Calculated properties

HSEsol gives cubic cesium hexabromostannate (Cs2SnBr6) (No. 225) (at the lattice parameters of Cs2SnCl6) a computed electronic band gap of 2.09 eV.
As measured, FeCo (phase not stated) has a band gap of 0 eV (metallic, no gap). LDA (VWN) predicts that cubic Fe-Co compound FeCo (No. 221) has a computed electronic band gap of 0.00 eV.
In experiments on unstrained CoGa3 (tetragonal, P42/mnm), the band gap is 0 eV (a metal, no gap). PBEsol predicts that CoGa3 (P42/mnm) (-1% uniaxial strain along [001]) has a computed electronic band gap of 0.00 eV.
LDA gives Pt2IrNiSi4 (Pm) (+3% uniaxial strain along [001]) a computed electronic band gap of 0.00 eV.
Experiment gives unstrained InI3 (P21/c) a band gap of 2.71 eV (powder, diffuse reflectance). LDA predicts that InI3 (P21/c) (-1.5% biaxial strain in the (001) plane) has a computed electronic band gap of 1.70 eV.
HSE06@PBE predicts that cubic aluminum gallium phosphide AlGa3P4 (No. 215) has a computed electronic band gap of 2.26 eV.
LDA predicts that tetragonal barium ruthenium tin oxide Ba2RuSnO6 (No. 123) has a computed electronic band gap of 0.00 eV.
WC predicts that orthorhombic barium aluminum silicide Ba3Al2Si2 (No. 71) (biaxial ε∥ = +3%, (100) plane) has a computed electronic band gap of 0.00 eV.
PBEsol gives rhombohedral cesium hafnium tin chloride Cs4HfSnCl12 (No. 166) a computed electronic band gap of 2.94 eV.
HSE06@PBE predicts that tetragonal gallium aluminum arsenide Ga2AlAs3 (No. 119) has a computed electronic band gap of 1.63 eV.
LDA gives monoclinic MoSeTe (No. 12) a computed electronic band gap of 0.41 eV.
LDA gives monoclinic Co-Cu compound CoCu3 (No. 12) a computed electronic band gap of 0.00 eV.
Measurements on CdZnSe2 (alloy, F-43m) find a band gap of 2.1 eV (experimental value quoted from Adachi's 2009 compilation). PBE0@PBE gives rhombohedral cadmium zinc selenide CdZnSe2 (No. 160) a computed electronic band gap of 2.29 eV.
In the lab, unstrained SnO2 (rutile, P42/mnm) shows a band gap of 3.7 eV (0 K). PBEsol gives rutile SnO2 (P42/mnm) (-1% biaxial strain in the (001) plane) (remark: doubtful) a computed electronic band gap of 0.97 eV.
GW (G0W0@PBE) predicts that rhombohedral scandium aluminum nitride ScAlN2 (No. 166) has a computed electronic band gap of 2.01 eV.
As measured, AsGa2P (alloy, F-43m) has a band gap of 2.0 eV (300 K). HSE06 predicts that trigonal AsGa2P (No. 156) has a computed electronic band gap of 1.35 eV.
PBE+U predicts that hexagonal Cu2OSe (No. 187) has a computed electronic band gap of 0.00 eV.
Experimentally, MgSiN2 (wurtzite-type superstructure, orthorhombic, Pna21) has a band gap of 5.6 eV (powder, X-ray absorption and emission spectroscopy). HSE06@PBE gives chalcopyrite magnesium silicon nitride a computed electronic band gap of 4.78 eV.
PBEsol predicts that tetragonal Pt-Cu-Al compound PtCu3Al4 (No. 123) has a computed electronic band gap of 0.00 eV.
PBEsol+U gives cubic perovskite lead titanate a computed electronic band gap of 1.99 eV.
As measured, Ca2PbO4 (Pbam) has a band gap of 2.94 eV (orthorhombic, powder). PBE0@PBE gives Ca2PbO4 (Pbam) a computed electronic band gap of 3.42 eV.
HSE06 predicts that trigonal GdLaO2Se (No. 156) (at the lattice parameters of LaGdO2S) has a computed electronic band gap of 3.58 eV.
HSE06 predicts that orthorhombic CKO2 (No. 55) (shear strain of +1.5% between the [010] and [001] directions) has a computed electronic band gap of 4.47 eV.
HSE03 predicts that monoclinic lanthanum lutetium aluminum oxide LaLuAl2O6 (No. 14) has a computed electronic band gap of 4.58 eV.